Simulation summary

| compound | symmetry | case | expt. | method | computed band gap [eV] |
|---|---|---|---|---|---|
| TaGe | P63/mmc | at 4 GPa, started as NiAs type | - | vdW-DF-cx | 0.00 |
| AlIn<sub>2</sub>P<sub>3</sub> | #9 | - | - | DFT (LDA) | 1.26 |
| tin disulfide | #122 | - | SnS2 (2H polytype, hexagonal layered, P-3m1): band gap 2.25 eV (single crystal, 300 K, FTIR optical absorption) | GW (G0W0@PBE) | 2.66 |
| cubic InBaF₃ | Pm3̄m | - | - | DFT-PBEsol | 0.00 |